intermetallic Fe3Co4, (001) slab, about 10 Å thick ({100} on the underlying cubic axes) by PBEsol -> lattice constant a 2.792 Å, avg. NN distance rNN 2.366 Å, thickness d from the bottommost to the topmost atom 8.164 Å
intermetallic Co3CuAl4 (space group P4/mmm), neutral vacancy on the cobalt sublattice (V_Co) (site 2 of 2), 32-atom cell, from the pure elements by MS-B86bl (remark: doubtful: it includes the strain energy of another functional's geometry) -> defect formation enthalpy ΔHf 1.5 eV
La2RhNiB2N2 (space group P-4m2) by PBEsol -> B0 176 GPa
intermetallic RuRhAl12 (space group Amm2), neutral boron at an interstitial site (B_i), 28-atom cell, from the pure elements by r2SCAN+SOC -> defect formation enthalpy ΔHf 1.3 eV
AgBiSF2 (space group Cmcm), (100) facet, 5.7 Å film by HSE06 -> avg. NN distance rNN 2.214 Å, height difference between the highest and lowest nuclei in the film 5.359 Å, shortest interatomic distance 2.030 Å
titanium vanadium antimonide (Ti10VSb5) (space group C2) by MS-PBEl -> electronic DOS in a window of about ±0.4 eV centered on the Fermi energy 0.923 states/eV per atom
cadmium mercury telluride (Cd2HgTe3), (100) slab, about 14 Å thick ({11-20} on the underlying hexagonal axes), with S for the outermost Te by HISS -> computed minimum direct energy gap 1.919 eV
In3P2Sb (space group Cm) by HSE06 -> computed largest energy gap near the Fermi level 0.261 eV, computed energy gap between occupied and unoccupied states 0.261 eV
strontium telluride (SrTe3) (space group P-421m), (100) facet, 7.8 Å film by PET-OMat-S (machine-learned potential) -> E_surf 0.0 J/m^2
Ti6NbMoC4 (space group R3m), neutral H interstitial, 24-atom cell, from the pure elements by HSE06 (remark: doubtful: it includes the strain energy of another functional's geometry) -> defect formation enthalpy ΔHf -0.8 eV
intermetallic BaAu5 (space group P6/mmm), (10-10) facet, 16.0 Å film by r2SCAN+rVV10 -> E_vac − EF 4.5 eV
intermetallic Cu3Sn (space group P63/mmc) by MGGAC -> electronic DOS in a window of about ±0.4 eV centered on the Fermi energy 0.277 states/eV per atom
Fe5Pt2PdNi2 (space group P4/mmm) by PBEsol+DMFT -> largest lasting magnetic moment of any d shell in the paramagnetic regime 2.625 Bohr magnetons, max. instantaneous d moment 2.820 Bohr magnetons
barium copper silver oxide (BaCuAgO2) (space group C2/c) by r2SCAN -> average distance between Cu and its 2 nearest neighbours 1.822 Å, average distance between Ag and its 2 nearest neighbours 2.097 Å
barium lanthanum telluride (BaLaTe2) (space group R3m), strontium at the barium position (Sr_Ba), 1 in 7 by r2SCAN+SOC -> electronic DOS in a window of about ±0.4 eV centered on the Fermi energy 0.523 states/eV per atom
hcp tin (space group P63/mmc), (0001) facet, 5.3 Å film by HSE12 -> computed electronic band gap 0.0 eV; vs observed: bulk Sn (α (gray tin)): band gap 0.0 eV
Cs4Ca2Cl4I3Br (space group Amm2) by PET-OMAD-S (machine-learned potential) -> volume per atom 39 Å³ per atom
scandium platinum selenide (Sc6PtSe5) (space group C2/m) by r2SCAN -> lattice constant a 6.740 Å, length of lattice vector b 11.67 Å, lattice parameter c 6.734 Å, calculated density 5.718 g/cm3, avg. NN distance rNN 2.668 Å, angle β between the conventional lattice vectors a and c 109.5 °
L12 Pt3Sn (space group Pm-3m), cadmium at the tin position (Cd_Sn), 1 in 8 by rMS-RPBEl -> electronic DOS in a window of about ±0.4 eV centered on the Fermi energy 0.410 states/eV per atom
RuNi4Al5 (space group P4/m), neutral Al vacancy (8-fold site), 30-atom cell by r2SCAN -> mean radial shift ⟨Δr⟩ of the defect's first neighbours (negative if inward) -0.023 Å, largest displacement of a host atom 0.026 Å
intermetallic CaRhZn (space group Pnma), (010) facet, 4.4 Å film by r2SCAN -> avg. NN distance rNN 2.569 Å, height difference between the highest and lowest nuclei in the film 2.585 Å, shortest interatomic distance 2.445 Å
AsSeCl (space group C2/m), neutral Cl-on-Se antisite, 36-atom cell by HSE06+D3(BJ) (remark: doubtful: a missing or small moment may come from starting with too little spin, or none) -> computed largest energy gap near the Fermi level 1.596 eV, computed energy gap between occupied and unoccupied states 0.000 eV
rhombohedral LaNiO3, bismuth at the nickel position (Bi_Ni), 1 in 8 by r2SCAN+rVV10 -> electronic DOS in a window of about ±0.4 eV centered on the Fermi energy 0.242 states/eV per atom
BeZnTe2 (space group Pna21), (010) surface, 8.2 Å film by HSE12 (remark: doubtful: it includes the strain energy of another functional's geometry) -> E_surf 0.3 J/m^2
Ca3LaPt8 (space group Cm), Sr substituting for Ca (next to 4 Ca and 12 Pt), 1 in 9 by SevenNet-0 (machine-learned potential) -> substitution energy E_sub 0.3 eV
indium gallium magnesium oxide (InGaMgO4) (space group R3m), neutral indium on the gallium site (In_Ga), 28-atom cell, from the pure elements by PBEsol -> defect formation enthalpy ΔHf 1.4 eV
Fe3Ge (space group Pm-3m) by PBEsol -> electronic DOS in a window of about ±0.2 eV centered on the Fermi energy 0.760 states/eV per atom, mean carrier speed at the Fermi energy 2.362 10⁵ m/s, spin polarisation in the vicinity of the Fermi level -63.01 %, largest on-site spin moment 2.103 Bohr magnetons; vs observed: ordered moment 2.2 μB (for Fe, by magnetisation measurements)
intermetallic Zr4AuIn3 (space group P4/mmm), (110) facet, 11.0 Å film by HSE06 (remark: doubtful: it includes the strain energy of another functional's geometry) -> E_surf 1.5 J/m^2
Ni3GeSe4 (space group I-42m), (100) facet, 5.4 Å film by PBEsol -> electronic DOS in a window of about ±0.2 eV centered on the Fermi energy 0.679 states/eV per atom
Sc3ZrO (space group Cm), neutral O vacancy (next to 5 Sc and 1 Zr), 30-atom cell by r2SCAN -> mean radial shift ⟨Δr⟩ of the defect's first neighbours (negative if inward) 0.061 Å, largest displacement of a host atom 0.094 Å
epsilon-ditungsten carbide, antimony at the tungsten position (Sb_W), 1 in 18 by rev-vdW-DF2 (remark: doubtful: it includes the strain energy of another functional's geometry) -> substitution energy E_sub 4.0 eV
Sn3Ge5Si4 (space group Cm), Al substituting for Ge (site 5 of 5), 1 in 15 by TM (remark: doubtful: it includes the strain energy of another functional's geometry) -> substitution energy E_sub 0.3 eV